Formula & Space group & System & Theory & Result & experiment \\
\hline
ZnHgSSe & P3m1 & - & HSE06 hybrid DFT & E_form -0.55 eV atom⁻¹ & - \\
Mn3Sn & P6_3/mmc, hexagonal & at 4 GPa & DFT (PBEsol) & mean density of states in a window of roughly ±0.2 eV centred on EF 1.112 states/eV per atom; spin polarization around the Fermi energy 29.96 %; highest spin magnetic moment among all atomic sites 1.619 μ_B; E_MAE (easy axis > 0) -0.094 meV/atom; magnetocrystalline anisotropy energy density (positive for an easy axis) -1.160 MJ/m³; orbital moment of the most magnetic element 0.019 μ_B & Mn3Sn (P63/mmc) at ambient pressure: ordered moment 3 μB (for Mn, by neutron diffraction) \\